Compound  Symmetry  System  Functional  Result  measured
tetragonal Mg2Ba3As2F4  I4/mmm  wavelength: 193  HSE06 with independent particles  optical absorption coefficient at 193 nm (HSE06 bands) 103.22 per μm; ion-clamped IPA dielectric constant computed on HSE06 bands 4.88  -
LaAgO2  P2/c  wavelength: 193  HSE06 with independent particles  optical absorption coefficient at 193 nm (HSE06 bands) 52.01 per μm; ion-clamped IPA dielectric constant computed on HSE06 bands 4.19; Abbe number from the HSE06 band structure 19.5  -
tetragonal TeO2  I41/amd  wavelength: 193  HSE06 with independent particles  optical absorption coefficient at 193 nm (HSE06 bands) 107.11 per μm; ion-clamped IPA dielectric constant computed on HSE06 bands 9.48  TeO2 (alpha, tetragonal paratellurite, P41212): electronic permittivity = 5.38 (single crystal, along c, 300 K, FT-IR reflectance)
galenobismutite (Bi2PbS4)  -  wavelength: 193  HSE06 with independent particles  optical absorption coefficient at 193 nm (HSE06 bands) 145.41 per μm; ion-clamped IPA dielectric constant computed on HSE06 bands 11.93  -